crystal	symmetry	system	functional	remark	average volume per atom [Å³ per atom]	experiment
ScVB2O6	R-3	-	PET-OMat-S (machine-learned potential)	-	9.9	-
C4N5S3	P-1	at 4.5 GPa	HSE06+D3(BJ)	-	11.4	C4N5S3 (P21/c) at ambient pressure: volume = 13.66 Å³/atom (293 K, diffraction)
cubic CaSiO3 perovskite	Pm-3m, no. 221	-3% uniaxial strain along [001]	PBEsol+D3	-	9.0	unstrained CaSiO3 (P-1): volume = 12.56 Å³/atom (diffraction)
ZnIn2S4	P63mc	-	rev-vdW-DF2	-	23.1	volume = 22.63 Å³/atom (diffraction)
hexagonal MoAs	P63/mmc, no. 194	-	HSE12s+SOC	-	15.7	-
rhombohedral Ta2WCo9	R3m, no. 160	+0.5% biaxial strain in the (10-10) plane	DFT (PBEsol)	-	11.5	-
Cu2CdGeS4	Pmn21	at 12 GPa	SevenNet-0 (machine-learned potential)	-	17.8	Cu2CdGeS4 (Pmn21) at ambient pressure: volume = 19.85 Å³/atom (diffraction)
rhombohedral Ta7Pt6	R-3m, no. 166	-0.5% uniaxial strain along [11-20]	r2SCAN meta-GGA	-	16.7	-
TaW3Ir2	Cmmm	-	r2SCAN meta-GGA	-	15.7	-
orthorhombic PtCuNi2Al4	Amm2, no. 38	-	MACE-MPA-0 (machine-learned potential)	doubtful: it relaxed to a cell whose proportions differ from the given one's by over 8%	13.0	-
Rb3SF	Pm-3m	-	MS2	-	30.0	-
cubic Cu3AsS4	P-43m, no. 215	+1% biaxial strain in the (111) plane	r2SCAN meta-GGA	-	18.4	unstrained Cu3AsS4 (Pmn21): volume = 18.27 Å³/atom (diffraction)
rhombohedral ordered Mg0.4Hg0.6S0.2Se0.8	R3m, no. 160	-	PET-OMat-S (machine-learned potential)	-	28.5	-
trigonal ordered In0.5Al1.5AsBi	P3m1, no. 156	-	PET-MAD-S 1.6 (machine-learned potential)	-	28.6	-
cubic SrMnGa3	Pm-3m, no. 221	-	DFT (PBEsol)	-	20.0	-
CoCuP	F-43m	-	r2SCAN meta-GGA	-	12.1	-